DFT results

Formula; Symmetry; System; measured; Functional; Result
AlCo₂Mo₂; No. 71; -; -; SevenNet-0 (machine-learned potential); lowest optical phonon at the zone centre (negative if imaginary) 18.44 cm⁻¹
In₃Au₃Pd₄Ni₂; No. 156; -; -; PET-OMat-S (machine-learned potential); energy of formation -0.23 eV/atom
Al₄InNP₄; No. 160; -; -; PET-OMat-S (machine-learned potential); bulk modulus 82 GPa
Fe₂WMoAs₄; No. 6; -; -; hybrid DFT (HSE06); calculated band gap 0.00 eV
Mo₂InKO₈; No. 164; -; -; PET-MAD-S 1.6 (machine-learned potential); lowest optical phonon at the zone centre (negative if imaginary) 26.36 cm⁻¹
Ga₃InPNSb₂; No. 25; fixed InGa₃PNAs₂ cell; -; DFT (PBEsol); density of states within about 0.2 eV of the Fermi level 0.236 states/eV per atom
NbF5; P4/n; -; -; vdW-DF; calculated smallest direct gap 4.740 eV
Fe₁₁Si; No. 65; -; -; DFT (PBEsol); net moment 1.92 μB/atom
Zr2Pt2Se5Te3; Pm; +1.6% uniaxial strain along [100], other dimensions held; -; DFT (LDA); calculated band gap 0.00 eV
TaKO₃; No. 221; (110) biaxial strain, ε = +1%; unstrained TaKO3 (Pm-3m): refractive index 2.14 (single crystal, long-wavelength electronic limit n_inf, extrapolated); HSE06+BSE; refractive index at 589 nm with excitons 2.389
Ag₂TeBr₆; No. 148; -; -; MACE-MPA-0+D3(BJ) (machine-learned potential); bulk modulus 19 GPa
FeNi₂; No. 10; [010], [001] shear strain component = +1.8%; unstrained FeNi2 (alloy, Fm-3m): saturation moment per atom 1.444 μB (2 K, SQUID); DFT (r2SCAN); net moment 1.42 μB/atom
Pb₃Sn₂Si₃; No. 38; (001) biaxial strain, ε = +0.75%; -; DFT (r2SCAN); "longest distance from Pb to its first shell of neighbours 2.905 Å; strain normal to the (001) plane -0.737 %"
α-GeS; -; -; hole mass 2.44 m_e (orthorhombic layered, along c, 77 K, ARPES); MS2; hole mass (harmonic mean over directions) 1.060 m_e
ScRbTe₂; No. 166; -; -; DFT (LDA); energy of formation -1.34 eV/atom
Hg₂Mg₂Se₃S; No. 6; -; -; r2SCAN+rVV10; median energy of the optical transitions 5.029 eV